DFT results

Pd8GeSi7 in Pm, No. 6 was studied in DFT-PBE, where its formation energy from the elements equals -0.52 eV per atom.
Measurements on AlAs (F-43m) find a volume of 22.67 Å³/atom (diffraction). Within GFN1-xTB (tight binding), zinc-blende AlAs in F-43m, No. 216 is found to have an average volume per atom of 21.7 Å3/atom.
Within GFN1-xTB (tight binding), zinc-blende SiGe is found to have a longitudinal wave speed c_L in a polycrystal of 5.962 km s⁻¹, a polycrystalline transverse sound velocity of 3.288 km s⁻¹ and a Debye temperature from elastic constants of 382.9 K.
Within PET-OMAD-S+D3(BJ) (machine-learned potential), ZnGeN2 in P3m1, No. 156 is found to have a min. optical phonon freq. at Γ (imag. as negative) of 117.6 1/cm.
TlSbSTe in Pmm2, No. 25 was studied in SCAN, where its D(E) averaged from about 0.4 eV below to about 0.4 eV above E_F equals 0.418 states/eV per atom.
TiPdSi2 in Pmc2_1, No. 26 (uniaxial strain ε = -3.6% along [001]) was studied in DFT-PBE, where its calculated energy gap equals 0.00 eV.
alpha-Fe2O3 ((0001) biaxial strain, ε_∥ = +4.5%, ε_⊥ = 0) was studied in MACE-MPA-0 (machine-learned potential), where its energy relative to the unstrained structure equals 63.81 meV/atom and its mean in-plane stress σ_∥ (positive = tensile) equals 20.19 GPa.
Within PBE0@PBE, Li5Cl4Br in Immm (at 5 GPa) is found to have a calculated energy gap of 7.98 eV.